DFT results

alpha-strontium metatantalate
functional: r2SCAN0
formation energy from the elements: -3.33 eV atom⁻¹

L21 GaTiNi2
functional: revPBE+D3
a: 5.786 angstrom
expt.: a = 5.88 Å (diffraction)

inverse spinel iron orthotitanate (Imma)
functional: vdW-DF-cx
μ_spin(Fe): 3.12 Bohr magnetons
expt.: Fe2TiO4 (phase not stated): ordered moment 4.2 μB (for Fe, 4.2 K)

Ba6SbB3S12 (P21/c)
functional: PBEsol
a: 12.768 angstrom
cell length b: 20.903 angstrom
lattice constant c: 8.278 angstrom
∠(a, c): 101.50 degrees

1T-ZrS2 (P-3m1)
functional: PBE0
remark: without LO-TO splitting
highest phonon wavenumber at q = 0 (without LO–TO splitting): 343 cm-1
expt.: highest zone-centre phonon 335 cm⁻¹ (Raman at room temperature)

D019 yttrium trialuminide
functional: HSE06+D3
formation energy from the elements: -0.51 eV atom⁻¹
expt.: formation enthalpy -185.6 kJ/mol (Calvet calorimetry)

triclinic lanthanum copper manganese sulfide La4Cu6MnS10 (P-1)
functional: revPBE
calculated minimum direct energy gap: 1.34 eV

RbCoF3 (Pm-3m)
functional: r2SCAN0
remark: in its own antiferromagnetic order
magnetization M: 0.00 μB/atom

α-lithium iodate
functional: r2SCAN+D3
static dielectric constant ε0: 7.7
expt.: static permittivity 6.6 (for longitudinal-wave transducer element)

orthorhombic barium gadolinium indium telluride Ba2GdInTe5 (Cmc21)
functional: B3LYP
μ_spin(Gd): 7.03 Bohr magnetons

monoclinic Ga2BaGe2O8 (P21/c)
functional: r2SCANh
formation energy from the elements: -2.23 eV atom⁻¹

PrFe4P12 (Im-3)
functional: r2SCAN+rVV10
bulk modulus: 169 GPa